Relaxed structures from a DFT study of Er on Pb's site in PbZrO3 (Pbam)

They can include metastable forms and reference structures, such as a clean host or a free molecule. Learned potentials proposed many of the starting structures, and made any amorphous part.

A periodic cell (ErO48Pb15Zr16, charge +1), relaxed in r2SCAN with forces of up to 0.16 eV/Å left:
80
Lattice="-5.9157 0 8.2202 5.9157 0 8.2202 0 11.8259 0" pbc="T T T"
O 0.405 2.629 1.565
O -0.159 8.987 1.79
Zr 1.424 4.364 1.991
Zr -1.4 7.373 2.031
O -0.09 5.777 2.176
O -0.042 11.792 2.512
Pb -1.746 4.486 3.963
Pb 1.159 1.387 4.097
O -1.353 1.851 4.114
O 1.579 4.062 4.074
Pb 1.792 7.319 4.141
O -1.605 7.713 4.102
O 1.313 10.012 4.101
Pb -1.133 10.328 4.104
O -0.031 0.001 5.824
O -2.885 5.821 5.829
O 2.979 5.903 5.778
O 0.092 5.992 6.024
O 2.949 11.799 6.008
Zr 4.335 1.453 6.114
Zr 1.415 4.428 6.138
Zr -1.549 1.467 6.161
Zr -1.415 7.36 6.16
Zr -4.405 10.336 6.169
Zr 1.531 10.324 6.156
O -3.033 0.055 6.321
O 0.054 2.904 6.437
O 3.083 3.058 6.383
O -3.145 8.739 6.411
O 2.754 8.701 6.392
O -0.199 9.013 6.386
O -3.075 2.806 6.731
Er -4.777 1.381 7.761
Pb 4.213 4.375 8.128
O -1.138 1.14 8.234
O 4.762 1.1 8.178
Pb 1.208 1.512 8.192
Pb -1.758 4.373 8.179
O 1.777 4.764 8.213
O -4.113 4.874 8.222
O -1.752 7.071 8.227
O 4.124 7.059 8.214
Pb -4.15 7.393 8.232
Pb 1.744 7.408 8.2
Pb -1.223 10.301 8.195
Pb 4.667 10.336 8.214
O 1.189 10.647 8.22
O -4.795 10.889 8.248
O -3.102 8.799 10.021
O 0.281 2.766 10.077
O -2.667 3.163 10.059
O 3.279 3.166 10.077
O 2.782 8.727 10.098
Zr 4.465 1.473 10.213
O -0.197 9.028 10.159
O 2.965 0.054 10.344
Zr -1.525 1.458 10.257
Zr 1.451 4.443 10.26
Zr -1.428 7.355 10.269
Zr -4.389 10.366 10.253
Zr 1.575 10.378 10.252
O -3.007 0.065 10.389
O -0.015 5.873 10.436
O 0.005 11.817 10.601
O -2.99 5.941 10.652
O 2.934 5.941 10.669
Pb 1.174 1.463 12.193
Pb -1.815 4.433 12.244
Pb -1.141 10.244 12.169
O -1.291 1.813 12.318
O 1.647 4.042 12.346
Pb 1.847 7.391 12.276
O -1.623 7.771 12.334
O 1.346 10.103 12.352
O 0.159 0.214 14.196
O 0.033 5.942 14.27
Zr 1.423 4.451 14.373
Zr -1.412 7.381 14.375
O -0.197 9.062 14.645
O 0.106 2.889 14.736

A periodic cell (ErO48Pb15Zr16, charge -1), relaxed in r2SCAN with forces of up to 0.12 eV/Å left:
80
Lattice="-5.9157 0 8.2202 5.9157 0 8.2202 0 11.8259 0" pbc="T T T"
O -0.163 9.025 1.752
O 0.194 2.763 1.883
Zr -1.413 7.42 2.012
Zr 1.398 4.51 2.061
O -0.043 5.87 2.207
O 0.025 11.822 2.445
Pb 1.158 1.454 3.982
Pb -1.768 4.616 3.998
O -1.336 1.823 4.137
O 1.63 4.086 4.095
O -1.586 7.479 4.069
Pb 1.765 7.678 4.126
O 1.351 10.022 4.069
Pb -1.109 10.369 4.157
O 0.112 0.042 5.774
O -2.776 5.634 6.028
O 3.061 5.758 5.957
O -3.173 8.622 6.038
O -2.771 11.63 5.978
Zr 4.366 1.514 6.134
Zr 1.395 4.454 6.13
O 0.094 6 6.122
Zr -1.441 7.367 6.148
O 3.082 11.728 6.128
Zr -1.522 1.417 6.192
O 2.725 8.638 6.233
O -0.215 9.044 6.221
Zr 1.557 10.379 6.155
Zr -4.351 10.408 6.331
O 3.006 2.973 6.436
O 0.036 2.914 6.516
O -3.029 2.698 6.685
O -1.122 0.976 8.219
O 4.801 1.285 8.218
Pb 1.204 1.604 8.213
Er -4.75 1.933 8.215
O -4.44 4.346 8.216
Pb -1.853 4.269 8.208
Pb 4.062 4.476 8.203
O 1.729 4.772 8.219
O 4.06 7.066 8.216
Pb 1.667 7.362 8.207
O -1.661 7.505 8.217
Pb -4.212 7.869 8.215
Pb -1.26 10.144 8.214
O 1.265 10.476 8.217
Pb 4.697 10.616 8.221
O -4.729 11.457 8.216
O -3.028 2.701 9.745
O 0.047 2.904 9.928
O 3.025 2.993 10.015
Zr -4.351 10.409 10.1
Zr -1.525 1.421 10.243
O 2.738 8.653 10.199
O -0.207 9.036 10.22
Zr 4.366 1.514 10.299
Zr 1.394 4.458 10.297
O 0.074 5.984 10.334
Zr -1.442 7.371 10.283
Zr 1.557 10.376 10.28
O 3.071 11.74 10.307
O -2.787 5.644 10.406
O -3.165 8.63 10.4
O 3.042 5.782 10.497
O -2.781 11.639 10.472
O 0.101 0.036 10.669
O -1.34 1.827 12.299
O 1.636 4.083 12.34
Pb 1.769 7.677 12.299
Pb -1.11 10.373 12.276
Pb 1.155 1.452 12.44
Pb -1.751 4.646 12.418
O -1.601 7.458 12.368
O 1.355 10.026 12.368
O 0.028 0.001 13.985
O -0.028 5.882 14.223
Zr 1.399 4.509 14.372
Zr -1.411 7.421 14.423
O 0.185 2.771 14.555
O -0.168 9.03 14.685

A periodic cell (ErO48Pb15Zr16, atomic moments summing to 0.5 μB), relaxed in r2SCAN with forces of up to 0.30 eV/Å left:
80
Lattice="-5.9157 0 8.2202 5.9157 0 8.2202 0 11.8259 0" pbc="T T T"
O 0.359 2.652 1.655
O -0.105 8.959 1.834
Zr 1.426 4.383 2.003
Zr -1.39 7.345 2.054
O -0.057 5.803 2.159
O -0.081 11.763 2.411
Pb -1.175 10.318 4.031
O -1.354 1.794 4.114
O 1.62 4.051 4.084
Pb 1.8 7.311 4.109
O -1.626 7.75 4.111
O 1.329 10.05 4.109
Pb 1.112 1.496 4.199
Pb -1.813 4.386 4.186
O -3.053 6.009 5.79
O 2.868 5.986 5.825
O -0.161 11.722 5.856
O -0.079 5.817 6.014
O 2.843 0.1 6.057
Zr 4.379 1.438 6.168
Zr -1.568 1.457 6.205
Zr 1.441 4.428 6.159
Zr -1.425 7.363 6.166
Zr 1.517 10.355 6.17
O 0.26 2.738 6.292
O -2.656 3.208 6.347
O 3.22 3.14 6.371
O 2.85 8.808 6.436
O -3.257 0.303 6.469
O -3.02 8.884 6.545
O -0.096 8.903 6.455
O 4.795 1.077 8.207
Er -4.792 1.206 8.172
O -1.116 1.284 8.228
Pb -1.665 4.415 8.222
Pb 4.201 4.402 8.2
O -4.064 4.736 8.216
O 1.768 4.713 8.223
O -1.734 7.005 8.227
O 4.152 7.036 8.215
Pb -4.16 7.477 8.209
Pb 1.783 7.467 8.193
Pb -1.215 10.249 8.188
Pb 4.661 10.226 8.246
O 1.19 10.701 8.223
O -4.872 10.796 8.234
Pb 1.251 1.482 8.252
O -3.338 0.439 9.834
O -3.069 8.845 9.909
O 2.838 8.786 9.993
O 0.228 2.78 10.117
O 3.227 3.149 10.072
O -2.631 3.229 10.124
O -0.149 8.981 10.113
O 2.892 0.101 10.278
Zr -1.577 1.448 10.257
Zr 4.405 1.459 10.255
Zr 1.444 4.414 10.29
Zr -1.428 7.354 10.275
Zr -4.327 10.432 10.291
Zr 1.538 10.363 10.296
O -0.038 5.859 10.447
O -3.036 5.984 10.637
O -0.064 11.797 10.629
O 2.899 5.981 10.662
Pb -1.794 4.371 12.241
Pb -1.364 10.342 12.165
Pb 1.122 1.416 12.315
O -1.35 1.833 12.331
Pb 1.823 7.323 12.284
O -1.695 7.743 12.324
O 1.629 4.066 12.357
O 1.755 10.214 12.356
O -0.066 11.796 14.03
O -0.089 5.793 14.268
Zr 1.415 4.398 14.418
Zr -1.401 7.361 14.361
Zr 1.468 10.353 14.365
O 0.352 2.663 14.748
O -0.026 8.866 14.714

A periodic cell (ErO48Pb15Zr16, charge +1), relaxed in r2SCAN with forces of up to 0.29 eV/Å left:
80
Lattice="-5.9157 0 8.2202 5.9157 0 8.2202 0 11.8259 0" pbc="T T T"
O -0.12 8.973 1.773
O 0.341 2.653 1.949
Zr 1.441 4.435 2.066
Zr -1.415 7.373 2.059
O -0.073 5.808 2.229
O -0.058 11.82 2.513
Er 0.996 1.488 3.881
Pb -1.804 4.421 4.044
O -1.251 1.893 4.07
O 1.648 3.739 4.097
O -1.639 7.731 4.104
O 1.337 9.949 4.103
Pb 1.781 7.397 4.196
Pb -1.185 10.345 4.192
O 0.14 0.139 5.585
O 2.969 5.877 5.74
O -2.948 5.912 5.818
O 2.976 0.026 5.912
O 0.062 5.934 5.946
O -2.834 11.745 5.976
Zr -1.496 1.482 6.131
Zr 1.453 4.402 6.122
Zr 1.547 10.406 6.139
Zr 4.396 1.489 6.16
Zr -1.404 7.344 6.159
Zr -4.358 10.39 6.163
O -2.773 3.062 6.341
O -0.246 9.078 6.35
O 0.187 2.82 6.393
O 3.141 3.068 6.443
O -3.166 8.715 6.392
O 2.758 8.744 6.378
O -1.218 1.161 8.209
O 4.759 1.184 8.228
Pb -4.688 1.542 8.186
Pb 1.209 1.532 8.21
Pb -1.728 4.369 8.176
Pb 4.159 4.4 8.194
O -4.158 4.674 8.234
O 1.764 4.725 8.194
O -1.772 7.046 8.215
O 4.15 7.049 8.209
Pb -4.146 7.491 8.213
Pb -1.208 10.235 8.245
Pb 4.723 10.25 8.216
O -4.694 10.738 8.234
O 1.168 10.715 8.182
Pb 1.764 7.473 8.254
O -0.087 8.888 9.95
O 2.84 8.809 9.982
O -3.048 8.865 9.986
O 0.242 2.751 10.089
O -2.657 3.184 10.054
O 3.208 3.153 10.077
Zr 4.337 1.443 10.248
Zr 1.414 4.468 10.249
Zr -1.564 1.449 10.277
Zr -1.437 7.384 10.289
Zr -4.405 10.376 10.308
Zr 1.509 10.354 10.275
O 2.853 0.081 10.397
O -0.113 5.813 10.416
O 2.887 5.98 10.595
O -0.145 11.724 10.592
O -3.28 0.328 10.696
O -3.04 5.94 10.694
Pb -1.735 4.429 12.236
Pb 1.129 1.559 12.277
O -1.308 1.845 12.322
O 1.617 4.087 12.31
O -1.611 7.763 12.326
O 1.332 9.996 12.324
Pb 1.809 7.385 12.387
Pb -1.157 10.382 12.44
O 0.016 11.824 14.037
O 0.031 5.935 14.237
Zr 1.435 4.449 14.374
Zr -1.418 7.361 14.371
O 0.19 2.829 14.577
O -0.183 9.005 14.632

A periodic cell (ErO48Pb15Zr16, charge -1), relaxed in r2SCAN:
80
Lattice="-5.9157 0 8.2202 5.9157 0 8.2202 0 11.8259 0" pbc="T T T"
O 0.299 2.682 1.975
Zr -1.405 7.407 2.023
Zr 1.435 4.42 2.077
O 0.005 8.849 2.138
O -0.076 5.794 2.284
O 0.035 0.022 2.635
Pb -1.813 4.477 4.042
Pb 1.715 7.488 4.038
O -1.322 1.863 4.117
O 1.691 3.786 4.109
O -1.699 7.679 4.123
O 1.615 9.978 4.135
Pb -1.195 10.321 4.134
Er 0.944 1.583 4.152
O 2.422 0.669 5.526
O 2.917 5.913 5.73
O -0.066 11.812 5.666
O -2.996 5.924 5.842
O -0.014 5.846 5.983
O -2.941 11.817 6.022
Zr 4.279 1.388 6.121
Zr 1.463 4.422 6.149
Zr 1.663 10.568 6.076
Zr -1.562 1.464 6.168
O 0.268 2.717 6.217
Zr -1.398 7.35 6.155
Zr 4.434 7.328 6.167
Zr -4.37 10.363 6.173
O -0.136 8.988 6.346
O -2.801 3.072 6.412
O 3.262 3.185 6.399
O -3.112 8.745 6.451
O 2.789 8.745 6.527
Pb 4.37 10.358 7.868
Pb -4.734 1.52 8.132
Pb -1.119 10.251 8.148
O -1.158 1.201 8.202
O 4.711 1.239 8.215
Pb 4.206 4.334 8.223
Pb -1.769 4.369 8.231
O -4.189 4.692 8.247
O 1.763 4.653 8.199
O -1.778 7.026 8.222
O 4.183 6.966 8.22
Pb -4.118 7.503 8.239
Pb 1.706 7.529 8.227
O -4.67 10.673 8.222
O 1.267 10.75 8.153
Pb 1.204 1.554 8.27
O -0.08 8.908 9.896
O 0.196 2.83 10.046
O -2.693 3.142 10.043
O 2.786 8.713 10.002
O -3.068 8.811 9.975
O 3.184 3.096 10.106
Zr -1.543 1.432 10.282
Zr 4.379 1.432 10.273
Zr 1.41 4.46 10.27
Zr -1.429 7.397 10.292
Zr -4.414 10.402 10.255
Zr 1.514 10.37 10.31
O -0.055 5.88 10.428
O 2.977 11.809 10.383
O 0.02 0.007 10.541
O -3.092 0.162 10.494
O -3.034 5.95 10.645
O 2.927 5.92 10.651
O -1.265 1.83 12.315
O 1.594 4.094 12.33
Pb -1.76 4.361 12.346
Pb 1.822 7.384 12.324
O -1.688 7.791 12.324
O 1.509 10.018 12.319
Pb 1.133 1.502 12.362
Pb -1.309 10.287 12.583
O 0.074 0.067 14.032
O -0.051 5.883 14.229
Zr 1.401 4.443 14.381
O -0.233 9.043 14.443
O 0.169 2.811 14.564

A periodic cell (ErO48Pb15Zr16, atomic moments summing to 0.6 μB), relaxed in r2SCAN:
80
Lattice="-5.9157 0 8.2202 5.9157 0 8.2202 0 11.8259 0" pbc="T T T"
O 0.309 2.679 1.967
Zr -1.398 7.385 2.038
O -0.059 8.901 2.036
Zr 1.443 4.412 2.083
O -0.061 5.804 2.272
O 0.033 0.038 2.636
O -1.283 1.88 4.125
O 1.694 3.77 4.112
Pb -1.807 4.45 4.072
Pb 1.749 7.453 4.054
O -1.684 7.692 4.119
O 1.474 9.962 4.124
Pb -1.179 10.336 4.075
Er 0.993 1.532 4.186
O 2.531 0.499 5.542
O 2.895 5.933 5.737
O -0.064 11.811 5.669
O -3.016 5.955 5.846
O -3.011 0.036 6.006
O -0.034 5.838 5.975
Zr 4.304 1.422 6.139
Zr 1.458 4.43 6.138
Zr 1.597 10.485 6.101
Zr -1.57 1.455 6.165
O 0.311 2.678 6.224
Zr -1.394 7.368 6.151
Zr -4.398 10.362 6.176
O -2.757 3.11 6.376
O 3.258 3.183 6.395
O -3.111 8.778 6.437
O -0.116 8.988 6.399
O 2.809 8.791 6.476
Pb 4.486 10.346 7.988
O -1.161 1.208 8.2
O 4.729 1.234 8.23
Pb -4.704 1.525 8.189
Pb 1.211 1.569 8.228
Pb -1.758 4.385 8.216
Pb 4.198 4.369 8.22
O -4.181 4.684 8.245
O 1.762 4.652 8.194
O -1.781 7.037 8.212
O 4.159 6.997 8.213
Pb -4.133 7.495 8.215
Pb 1.745 7.512 8.22
Pb -1.157 10.245 8.194
O -4.738 10.717 8.223
O 1.22 10.764 8.18
O -2.683 3.158 10.035
O -3.075 8.821 9.98
O 2.804 8.761 9.982
O -0.119 8.936 9.952
O 0.229 2.788 10.07
O 3.203 3.122 10.116
Zr -1.546 1.456 10.278
Zr 4.393 1.463 10.287
Zr 1.421 4.452 10.266
Zr -1.428 7.37 10.278
Zr -4.406 10.391 10.273
Zr 1.539 10.377 10.276
O -0.059 5.857 10.403
O 2.987 11.813 10.428
O -3.104 0.174 10.509
O 2.908 5.944 10.634
O -0.058 11.769 10.586
O -3.033 5.948 10.655
O -1.281 1.862 12.315
O 1.599 4.098 12.332
Pb -1.747 4.374 12.344
Pb 1.813 7.352 12.34
O -1.646 7.77 12.313
O 1.329 10.007 12.316
Pb -1.144 10.315 12.326
Pb 1.124 1.549 12.374
O -0.058 11.813 14.009
O -0.062 5.867 14.237
Zr 1.407 4.444 14.391
Zr -1.455 7.36 14.369
O 0.201 2.775 14.546
O -0.197 8.997 14.555

A periodic cell (ErO48Pb15Zr16, charge +1), relaxed in r2SCAN with forces of up to 0.33 eV/Å left:
80
Lattice="-5.9157 0 8.2202 5.9157 0 8.2202 0 11.8259 0" pbc="T T T"
O -0.144 8.957 1.815
O 0.338 2.63 2.036
Zr 1.451 4.389 2.11
Zr -1.406 7.333 2.083
Zr 1.523 10.376 2.122
O -0.044 5.797 2.277
O -0.028 11.809 2.613
Er 0.959 1.502 4.119
O -1.278 1.864 4.136
O 1.69 3.739 4.136
Pb -1.803 4.386 4.118
O -1.639 7.682 4.136
O 1.323 9.897 4.137
Pb 1.779 7.346 4.151
Pb -1.196 10.336 4.152
O -0.009 11.821 5.65
O 2.746 0.208 5.836
O 2.898 5.907 5.776
O -3.021 5.934 5.864
O -0.03 5.811 5.993
O -2.976 11.824 6.037
Zr -1.54 1.437 6.191
Zr 4.372 1.442 6.185
O 0.33 2.638 6.243
Zr 1.451 4.386 6.162
Zr -1.409 7.325 6.189
Zr -4.382 10.351 6.187
Zr 1.528 10.38 6.154
O -2.714 3.1 6.363
O 3.246 3.142 6.409
O -0.16 8.966 6.449
O -3.104 8.754 6.469
O 2.849 8.816 6.464
O -1.176 1.206 8.237
Pb -4.687 1.494 8.244
Pb 1.232 1.488 8.247
Pb -1.737 4.369 8.243
Pb 4.183 4.373 8.242
O 1.751 4.613 8.223
O 4.138 6.989 8.245
Pb -4.159 7.485 8.224
Pb 4.735 10.21 8.212
O 1.202 10.72 8.215
O 4.739 1.207 8.262
O -4.162 4.617 8.271
O -1.772 6.994 8.25
Pb 1.764 7.487 8.265
Pb -1.197 10.193 8.27
O -4.706 10.727 8.279
O -3.058 8.83 10.024
O 2.815 8.759 10.028
O -0.097 8.871 9.962
O -2.659 3.15 10.086
O 3.212 3.118 10.145
O 0.268 2.708 10.166
Zr -1.554 1.439 10.309
Zr 4.369 1.431 10.3
Zr 1.423 4.431 10.287
Zr -1.43 7.341 10.316
Zr 1.527 10.348 10.303
O -0.078 5.808 10.44
O 2.902 0.026 10.454
O 2.886 5.942 10.635
O -0.148 11.676 10.592
O -3.196 0.234 10.684
O -3.027 5.915 10.722
Pb 1.15 1.603 12.329
O -1.284 1.798 12.357
O 1.617 4.047 12.356
Pb -1.743 4.383 12.356
Pb 1.817 7.336 12.365
O -1.606 7.74 12.36
O 1.289 9.98 12.357
Pb -1.176 10.383 12.359
O -0.147 11.663 14.138
O -0.071 5.807 14.278
Zr 1.425 4.42 14.424
Zr -1.422 7.337 14.402
O 0.254 2.717 14.562
O -0.091 8.866 14.761

A periodic cell (ErO48Pb15Zr16, charge +1), relaxed in r2SCAN with forces of up to 0.37 eV/Å left:
80
Lattice="-5.9157 0 8.2202 5.9157 0 8.2202 0 11.8259 0" pbc="T T T"
O -0.154 8.985 1.772
O 0.327 2.651 1.971
Zr 1.43 4.428 2.065
Zr -1.427 7.365 2.055
Zr 1.499 10.389 2.088
O -0.073 5.819 2.23
O -0.069 11.821 2.535
Er 0.958 1.501 3.963
O -1.279 1.893 4.078
O 1.656 3.744 4.093
Pb -1.818 4.415 4.069
Pb 1.765 7.388 4.144
O -1.651 7.72 4.1
O 1.311 9.935 4.1
Pb -1.203 10.358 4.154
O 0.048 0.08 5.591
O 2.918 5.907 5.738
O -2.993 5.935 5.819
O 2.845 0.131 5.861
O 0.005 5.888 5.955
O -2.921 11.796 5.976
Zr -1.531 1.471 6.137
Zr 1.437 4.4 6.117
Zr 1.52 10.404 6.126
Zr 4.365 1.48 6.153
Zr -1.419 7.349 6.152
Zr -4.388 10.383 6.155
O 0.242 2.739 6.304
O -2.756 3.096 6.329
O 3.178 3.121 6.415
O -3.159 8.742 6.403
O 2.784 8.791 6.404
O -0.222 9.04 6.382
O -1.222 1.183 8.205
O 4.734 1.209 8.226
Pb -4.708 1.532 8.186
Pb 1.201 1.527 8.21
Pb -1.748 4.384 8.184
Pb 4.153 4.397 8.199
O -4.171 4.667 8.232
O 1.744 4.697 8.186
O -1.795 7.037 8.214
O 4.125 7.039 8.207
Pb -4.174 7.495 8.2
Pb 1.749 7.484 8.24
Pb -1.216 10.229 8.229
Pb 4.708 10.228 8.206
O -4.713 10.745 8.238
O 1.159 10.735 8.18
O -0.121 8.902 9.944
O -2.672 3.188 10.047
O 2.814 8.806 9.981
O -3.076 8.857 9.992
O 0.227 2.749 10.097
O 3.192 3.149 10.085
Zr 1.399 4.46 10.245
Zr -1.583 1.46 10.275
Zr 4.33 1.45 10.253
Zr -1.451 7.376 10.283
Zr 1.494 10.358 10.266
O 2.853 0.069 10.41
O -0.113 5.822 10.407
O 2.872 5.976 10.593
O -0.166 11.725 10.587
O -3.281 0.315 10.69
O -3.05 5.943 10.692
Pb 1.114 1.57 12.287
O -1.32 1.849 12.32
O 1.604 4.085 12.308
Pb -1.758 4.42 12.263
O -1.627 7.767 12.323
O 1.289 9.998 12.32
Pb 1.794 7.372 12.368
Pb -1.176 10.389 12.377
O -0.066 11.779 14.052
O -0.022 5.897 14.233
Zr 1.415 4.444 14.376
Zr -1.437 7.358 14.364
O 0.204 2.795 14.554
O -0.163 8.96 14.671

A periodic cell (ErO48Pb15Zr16, atomic moments summing to 0.6 μB), relaxed in r2SCAN:
80
Lattice="-5.9157 0 8.2202 5.9157 0 8.2202 0 11.8259 0" pbc="T T T"
O 0.321 2.643 1.96
Zr -1.394 7.364 2.049
O -0.026 8.856 1.989
Zr 1.436 4.394 2.089
O -0.08 5.766 2.261
O -0.017 11.816 2.62
Er 1.033 1.456 4.116
O -1.264 1.867 4.115
O 1.688 3.73 4.11
Pb -1.805 4.408 4.094
Pb 1.756 7.431 4.129
O -1.672 7.67 4.12
O 1.425 9.949 4.129
Pb -1.163 10.301 4.149
O 2.555 0.459 5.531
O 2.91 5.895 5.734
O -0.045 11.806 5.664
O -3.013 5.931 5.84
O -2.987 0.005 5.991
O -0.021 5.824 5.968
Zr 4.302 1.414 6.144
Zr 1.461 4.388 6.135
Zr 1.615 10.468 6.119
Zr -1.55 1.443 6.16
Zr -1.396 7.34 6.162
Zr -4.393 10.355 6.18
O 0.294 2.674 6.261
O -2.75 3.096 6.345
O 3.237 3.143 6.431
O 2.789 8.747 6.434
O -3.117 8.756 6.437
O -0.138 8.979 6.389
Pb 4.502 10.351 8.021
O -1.197 1.198 8.213
O 4.735 1.193 8.233
Pb -4.703 1.506 8.197
Pb 1.204 1.547 8.245
Pb -1.751 4.364 8.213
Pb 4.188 4.361 8.23
O -4.177 4.645 8.248
O 1.75 4.646 8.199
O -1.781 7.007 8.218
O 4.153 6.987 8.218
Pb -4.144 7.504 8.226
Pb 1.749 7.486 8.239
Pb -1.162 10.223 8.211
O -4.709 10.721 8.235
O 1.211 10.732 8.178
O -0.093 8.88 9.935
O -3.04 8.85 9.975
O 2.827 8.77 9.978
O 0.237 2.747 10.096
O 3.203 3.113 10.109
O -2.662 3.168 10.053
Zr -1.571 1.435 10.29
Zr 4.378 1.435 10.29
Zr 1.419 4.439 10.265
Zr -1.436 7.357 10.285
Zr -4.42 10.37 10.286
Zr 1.53 10.353 10.284
O 2.921 0.015 10.403
O -0.091 5.814 10.415
O -3.212 0.253 10.616
O 2.882 5.943 10.626
O -0.134 11.698 10.56
O -3.048 5.939 10.676
O -1.271 1.839 12.321
O 1.597 4.07 12.333
Pb -1.746 4.388 12.307
O -1.633 7.751 12.32
O 1.308 9.993 12.322
Pb -1.151 10.324 12.342
Pb 1.121 1.573 12.373
Pb 1.814 7.329 12.354
O -0.075 11.773 14.034
O -0.046 5.859 14.237
Zr 1.405 4.428 14.402
Zr -1.444 7.348 14.379
O 0.201 2.754 14.54
O -0.181 8.966 14.605

A periodic cell (ErO48Pb15Zr16, atomic moments summing to 0.6 μB), relaxed in r2SCAN:
80
Lattice="-5.9157 0 8.2202 5.9157 0 8.2202 0 11.8259 0" pbc="T T T"
O 0.264 2.73 1.911
Zr -1.378 7.37 2.032
O -0.077 8.921 2.034
Zr 1.461 4.4 2.084
O -0.005 5.833 2.261
O 0.114 0.077 2.632
Pb 1.776 7.455 4.034
O -1.277 1.866 4.13
O 1.694 3.754 4.109
Pb -1.793 4.449 4.107
O -1.659 7.685 4.114
O 1.459 9.957 4.121
Pb -1.121 10.302 4.058
Er 0.998 1.529 4.245
O 2.547 0.478 5.538
O 2.917 5.906 5.721
O -0.046 11.809 5.688
O -2.997 5.942 5.835
O -3.022 0.04 6.019
O -0.026 5.825 5.978
Zr 4.319 1.405 6.136
Zr 1.469 4.427 6.141
Zr -1.384 7.367 6.149
Zr 1.614 10.46 6.107
Zr -1.567 1.433 6.175
O 0.326 2.672 6.231
Zr -4.391 10.336 6.168
O -2.733 3.108 6.386
O 3.269 3.165 6.397
O -3.084 8.775 6.444
O 2.814 8.76 6.444
O -0.102 8.981 6.388
Pb 4.515 10.361 7.998
O -1.134 1.169 8.197
O 4.742 1.183 8.224
Pb -4.692 1.518 8.195
Pb 1.229 1.553 8.232
Pb -1.75 4.374 8.224
Pb 4.215 4.352 8.229
O -4.157 4.708 8.239
O 1.78 4.67 8.192
O -1.761 7.032 8.212
O 4.16 6.991 8.209
Pb -4.126 7.472 8.202
Pb 1.763 7.479 8.209
Pb -1.152 10.246 8.19
O -4.737 10.699 8.221
O 1.238 10.73 8.181
O 0.214 2.807 10.034
O -2.727 3.084 9.994
O 2.789 8.709 10.009
O -3.098 8.761 10.006
O -0.142 8.966 9.988
O 3.183 3.074 10.085
Zr -1.517 1.454 10.275
Zr 4.416 1.453 10.291
Zr 1.443 4.434 10.269
Zr -1.408 7.352 10.274
Zr -4.383 10.38 10.26
Zr 1.571 10.363 10.272
O 0.009 5.891 10.41
O 3.044 11.765 10.415
O -2.971 0.049 10.461
O 2.954 5.907 10.638
O 0.018 11.795 10.598
O -2.97 5.894 10.662
O -1.27 1.844 12.312
O 1.621 4.083 12.333
Pb 1.828 7.343 12.293
O -1.626 7.756 12.311
O 1.353 9.993 12.314
Pb -1.131 10.323 12.254
Pb 1.144 1.507 12.391
Pb -1.728 4.391 12.388
O -0.049 11.794 13.995
O -0.066 5.834 14.23
Zr 1.421 4.437 14.39
Zr -1.436 7.363 14.364
O 0.223 2.756 14.56
O -0.163 8.966 14.576

A periodic cell (ErO48Pb15Zr16, charge -1), relaxed in r2SCAN:
80
Lattice="-5.9157 0 8.2202 5.9157 0 8.2202 0 11.8259 0" pbc="T T T"
O 0.341 2.645 1.953
Zr -1.39 7.406 2.047
Zr 1.445 4.412 2.093
O 0.086 8.785 2.109
O -0.103 5.743 2.312
O -0.026 11.781 2.623
Er 1.05 1.459 4.023
Pb -1.775 4.463 4.015
O -1.233 1.879 4.11
O 1.688 3.736 4.123
Pb 1.721 7.457 4.124
O -1.68 7.666 4.136
O 1.655 9.974 4.148
Pb -1.239 10.33 4.242
O 2.449 0.66 5.556
O -0.022 11.817 5.641
O 2.933 5.907 5.748
O -2.975 5.911 5.861
O 0.024 5.851 5.977
O -2.865 11.773 5.966
Zr 4.29 1.378 6.147
Zr 1.685 10.56 6.099
Zr -1.507 1.477 6.154
Zr 1.473 4.385 6.162
Zr -1.376 7.33 6.177
Zr 4.45 7.311 6.192
Zr -4.344 10.379 6.194
O -0.139 8.994 6.34
O 0.238 2.75 6.352
O -2.8 3.042 6.395
O 3.275 3.182 6.409
O -3.112 8.724 6.438
O 2.804 8.732 6.545
Pb 4.386 10.351 7.884
Pb -4.716 1.533 8.136
O -1.208 1.184 8.223
O 4.715 1.25 8.233
Pb -1.744 4.345 8.229
Pb 4.214 4.331 8.241
O 1.777 4.642 8.219
O -1.754 7.02 8.235
O 4.208 6.957 8.243
Pb -1.112 10.229 8.2
O -4.585 10.68 8.245
O 1.275 10.73 8.164
Pb 1.198 1.541 8.309
O -4.179 4.652 8.264
Pb -4.097 7.523 8.269
Pb 1.728 7.524 8.268
O -0.04 8.866 9.908
O 2.831 8.745 10.001
O -2.987 8.877 9.955
O 0.214 2.792 10.088
O 3.212 3.115 10.143
O -2.642 3.183 10.087
Zr -1.562 1.411 10.301
Zr 4.38 1.421 10.288
Zr 1.415 4.462 10.284
Zr -1.427 7.388 10.315
Zr -4.42 10.373 10.285
Zr 1.514 10.364 10.329
O 2.92 0.034 10.396
O -0.087 5.837 10.43
O -0.065 11.76 10.512
O -3.248 0.316 10.653
O 2.91 5.934 10.656
O -3.075 5.992 10.658
O -1.247 1.82 12.332
O 1.585 4.083 12.342
O -1.672 7.787 12.345
O 1.505 10.014 12.333
Pb 1.136 1.558 12.389
Pb -1.747 4.324 12.351
Pb 1.839 7.385 12.386
Pb -1.288 10.259 12.62
O 0.098 0.065 14.085
O -0.016 5.894 14.247
Zr 1.424 4.442 14.397
O -0.216 9.04 14.469
O 0.179 2.81 14.556
